{"compound": "Pb2CdHgS3Se", "space_group": "R3m", "system": "1 + 1 superlattice", "method": "PBEsol", "volume [Å³ per atom]": 23}
{"compound": "tetragonal B2AsP", "space_group": "P-4m2", "system": "1 + 1 superlattice", "method": "HSE06", "volume [Å³ per atom]": 13}
{"compound": "HgP2", "space_group": "P63/mmc", "method": "PET-MAD-S 1.6 (machine-learned potential)", "volume [Å³ per atom]": 23}
{"compound": "Y3PtZn2", "space_group": "P4/mmm", "method": "r²SCAN", "volume [Å³ per atom]": 22}
{"compound": "tetragonal Co2Cu", "space_group": "I4/mmm", "method": "WC", "volume [Å³ per atom]": 11}
{"compound": "orthorhombic SrCuSi2", "space_group": "Cmcm", "method": "r²SCAN+D4", "volume [Å³ per atom]": 19}
{"compound": "IrPb2", "space_group": "Fm-3m", "method": "rSCAN", "volume [Å³ per atom]": 24}
{"compound": "tetragonal RbCuC2", "space_group": "P4/mmm", "method": "PBEsol+D3", "volume [Å³ per atom]": 24, "experiment": "volume 24.47 Å³/atom (diffraction)"}
{"compound": "tetragonal Fe4Pt6CoNi", "space_group": "P4/mmm", "system": "2 + 2 superlattice", "method": "PBEsol", "volume [Å³ per atom]": 13}
{"compound": "cubic ruthenia", "space_group": "Pa-3", "method": "r²SCAN", "volume [Å³ per atom]": 9, "experiment": "RuO2 (P42/mnm): volume 10.45 Å³/atom (diffraction)"}
{"compound": "tetragonal dititanium carbide", "space_group": "I4_1/amd", "method": "CHGNet 0.3.0 (machine-learned potential)", "volume [Å³ per atom]": 13}
{"compound": "tetragonal Hf4ZnSn", "space_group": "P4/nmm", "system": "2 + 2 superlattice", "method": "HSE06", "volume [Å³ per atom]": 21}
{"compound": "YLa3O", "space_group": "Pm-3m", "method": "HSE06", "volume [Å³ per atom]": 28}
{"compound": "post-perovskite magnesium metagermanate", "method": "rigid-ion Morse (force field)", "volume [Å³ per atom]": 9, "experiment": "MgGeO3 (C2/c): volume 10.88 Å³/atom (293 K, diffraction)"}
{"compound": "cubic Nb3Co", "space_group": "Pm-3n", "method": "r²SCAN", "volume [Å³ per atom]": 16}
{"compound": "tetragonal Hf4Au2AlIn", "space_group": "P4/nmm", "system": "2 + 2 superlattice", "method": "PET-OMat-S (machine-learned potential)", "volume [Å³ per atom]": 20}
{"compound": "trigonal Au2In3", "space_group": "P-3m1", "method": "r²SCAN", "volume [Å³ per atom]": 23}
{"compound": "scheelite hafnium germanate", "method": "PBEsol", "volume [Å³ per atom]": 10, "experiment": "volume 10.34 Å³/atom (diffraction)"}
{"compound": "tetragonal TaNbMo6", "space_group": "P4/mmm", "system": "1 + 1 superlattice", "method": "PBEsol", "volume [Å³ per atom]": 16}
{"compound": "orthorhombic ZrSnO4", "space_group": "Pmmn", "system": "2 + 2 superlattice", "method": "PET-MAD-S 1.6 (machine-learned potential)", "volume [Å³ per atom]": 11}
{"compound": "ScCoC2", "space_group": "Amm2", "method": "HISS", "volume [Å³ per atom]": 10}
{"compound": "IrGaSi", "space_group": "P2/c", "system": "2 + 2 superlattice", "method": "PBEsol", "volume [Å³ per atom]": 15}
{"compound": "orthorhombic W2SiGe3", "space_group": "Amm2", "method": "r²SCAN-L", "volume [Å³ per atom]": 15}
{"compound": "cubic Co2NiAl", "space_group": "Fm-3m", "method": "SevenNet-0 (machine-learned potential)", "volume [Å³ per atom]": 11}